[r2SCAN] AlB2-type CaB2: V/N = 12.2 Å³ per atom
[r2SCAN] orthorhombic BeB4 [Pnma, No. 62]: V/N = 8.3 Å³ per atom
[r2SCAN+rVV10] monoclinic (ClF2)(PF6) [C2/c, No. 15]: V/N = 12.9 Å³ per atom
[r2SCAN] rhombohedral Zn2Ga4O7F [R3m, No. 160]: V/N = 10.9 Å³ per atom
[r2SCAN] wakefieldite (YVO4): V/N = 13.3 Å³ per atom [observed: volume = 13.28 Å³/atom (diffraction)]
[r2SCAN] tetragonal CsHgSb [I4/mmm, No. 139]: V/N = 58.8 Å³ per atom
[r2SCAN] tetragonal SrOs4B4 [P4_2/n, No. 86]: V/N = 12.9 Å³ per atom
[r2SCAN] Ag3Au2In [P-3m1]: V/N = 18.1 Å³ per atom
[PBEsol] tetragonal TcGe2 [I4/mmm, No. 139]: V/N = 14.5 Å³ per atom
[HSE06] Li6C3Cl2 [Pbca]: V/N = 13.9 Å³ per atom
[r2SCAN] cubic BaRu2H6 [Fd-3m, No. 227]: V/N = 9.6 Å³ per atom
[r2SCAN0] orthorhombic K2Hf3O6(O2) [Pmmn, No. 59]: V/N = 17.3 Å³ per atom
[r2SCAN] hexagonal TiRe4N3 [P-6m2, No. 187]: V/N = 10.9 Å³ per atom
[HSE06] cubic Lu4C3 [I-43d, No. 220]: V/N = 15.9 Å³ per atom
[r2SCAN] cubic Pr2Ni2O7 [Fd-3m, No. 227]: V/N = 11.9 Å³ per atom
[r2SCAN] trigonal LiAlW2N4 [P-3m1, No. 164]: V/N = 9.3 Å³ per atom